Computed values

formula, space group, system, functional, remark, result, measured
CaPd5, P6/mmm, -, MACE-MPA-0 (machine-learned potential), -, bulk modulus 104 GPa, -
BaSrNbTiO6, P4mm, "+2.4% biaxial strain in the (001) plane, other dimensions held", SevenNet-0 (machine-learned potential), -, E_strain 17.03 meV per atom; half-trace of the in-plane stress tensor (compression negative) 8.051 GPa, -
SnPbSSe, -, "sheet, +2.25% biaxial strain in its plane", DFT (LDA), doubtful, E_vac − E_VBM 4.18 eV, -
Ag3 Al8 Cu1, C222, -, PBE+D3(BJ), -, atomic volume 16.5 Å³ per atom, -
cubic LaOF, F-43m, -, DFT-PBE, -, atomic volume 16.0 Å³ per atom, LaOF (R-3m): volume = 15.96 Å³/atom (diffraction)
C5 Ga3 Rb1, Amm2, -, DFT-PBEsol, -, atomic volume 22.5 Å³ per atom, -
Re1 Se8 Ta1 W2, Pmm2, -, r2SCAN+rVV10, -, DOS within ~0.4 eV of EF 0.319 states/eV per atom; spin polarisation near the Fermi level 12.41 %, -
Ba1 Co1 Ge1, P213, -, DFT-PBE, -, highest spin moment of any atom 0.010 μ_B, -
Mo2 Nb1 W3, Amm2, +2.25% [010] uniaxial strain, DFT-PBEsol, -, E_strain 8.077 meV per atom; stress along the uniaxial loading direction (positive for tension) 7.371 GPa, -
TaVO5, P21/m, +2.4% biaxial strain in the (001) plane, PET-OMAD-S+D3(BJ) (machine-learned potential), -, E_strain 11.76 meV per atom; half-trace of the in-plane stress tensor (compression negative) 6.623 GPa, -
ordered WS0.5Se0.5Te, P3m1, "+3% (0001) biaxial strain, out-of-plane dimension fixed", DFT (LDA), doubtful: the gap is so narrow that the bands may be crossed or inverted, calculated energy band gap 0.09 eV, -
wurtzite GaAs, P63mc, -1% biaxial strain in the (10-10) plane, DFT-PBEsol, -, minimum optical phonon frequency ω_min at the Γ point (imaginary modes negative) 51.53 cm^-1, -
Ba3 S6 Y2, I4/mmm, +2.25% shear deformation between [100] and [001], DFT-PBEsol, -, average nearest-neighbor distance ⟨dNN⟩ 2.708 Å; shortest S–X distance (X in the first shell) 2.508 Å; distance from S to its farthest first-shell neighbor 2.617 Å, -
Ag3 Br1 S1, R3, -, HSE06@PBE, -, calculated energy band gap 1.49 eV, "Ag3 Br1 S1 (cubic anti-perovskite, Pm-3m): band gap = 0.97 eV (film, photothermal deflection spectroscopy)"
Nd2 Ni1 O4, I4/mmm, at a pressure of 6 GPa, DFT-PBE, not the ground state, atomic volume 12.3 Å³ per atom, Nd2 Ni1 O4 (I4/mmm) at ambient pressure: volume = 12.96 Å³/atom (diffraction)
ordered Ga0.5Al0.5As0.25P0.75, Fmm2, +2% [010] uniaxial strain, rSCAN, -, calculated lowest direct bandgap 1.693 eV, -